DFT results

- CaHfTeO6 (P312): r2SCAN+rVV10 formation energy -2.60 eV/atom
- KBa2PCl2 (P6_3/mmc), (0001) surface plane: band alignment in G0W0 (on r2SCAN's bands) ionisation energy by G0W0 1.91 eV, electron affinity by G0W0 at the most stable face -0.71 eV
- RaTe (Pm-3m): r2SCAN+rVV10 formation energy -1.89 eV/atom
- ZnCN2 (I-42d): HSE calculated band gap 4.94 eV [lab value: band gap = 4.32 eV (indirect gap)]
- InAlF6 (Fm-3m), (100) surface plane: r²SCAN surface energy 0.87 J/m2
- GdVAs30Te16Se32 (Cm): r2SCAN+rVV10 formation energy -0.17 eV/atom
- MgCuGe (P4/nmm), (101) surface plane: r²SCAN work function 3.58 eV
- La4Ni17Ru3 (P-62m): r²SCAN density 8.78 g/cm³, energy above competing phases 44 meV/atom, cohesive energy 4.91 eV/atom, states at Fermi level 0.98 per eV per atom
- Cs2SrTaO3F3 (R3m): r²SCAN bulk modulus 66 GPa
- NdMo6O2S6 (R-3), (11-20) surface plane: r²SCAN adsorption energy of whole H2 in r2SCAN -0.33 eV
- Ni3Al9O16 (P1): r²SCAN (remark: the magnetic order is undecided) largest atomic moment 1.60 μB, magnetisation 0.04 T
- K2TaNbO6 (P4/mmm): HSE volume 12.6 Å³/atom
- CeThO4 (P4/mmm), (101) surface plane: GGA-PBEsol ionization potential 6.02 eV
- PdPt3Pb4 (P2_1/m), (210) surface plane: r²SCAN work function 4.31 eV
- Li2In5As3Te4 (I-4m2): r2SCAN+rVV10 density 5.15 g/cm³, energy above competing phases 8 meV/atom, cohesive energy 3.12 eV/atom
- MgBeS2 (I-42d): HSE calculated band gap 4.18 eV
- 2H-MoTe2 (P6_3/mmc): r2SCAN+D4 density 7.51 g/cm³, energy above competing phases -79 meV/atom [lab value: density = 7.7 g/cm³ (hexagonal, 298 K)]
- CsAsSe2 (P2_1/c): r²SCAN volume 35.4 Å³/atom [lab value: volume = 33.99 Å³/atom (292 K, diffraction)]
- YNiSn3 (I4/mmm): r²SCAN density 7.24 g/cm³, cohesive energy 4.15 eV/atom, states at Fermi level 0.289 per eV per atom
- Ti2NbAu2B4 (P2_1/m), (001) surface plane: r²SCAN adsorption energy of whole H2O in r2SCAN -0.29 eV
- MgGa2SiP4 (Pmn21): G0W0 from r2SCAN, before the exciton calculated band gap by G0W0, before the exciton 2.45 eV
- SiP (P4/m): r²SCAN calculated band gap 1.49 eV [lab value: SiP (Cmc21): band gap = 1.71 eV]
- AgMg26Se26At (F-43m): HSEsol calculated band gap 2.63 eV
- Y3Ni2RhSb3 (Pnma): r²SCAN bulk modulus 108 GPa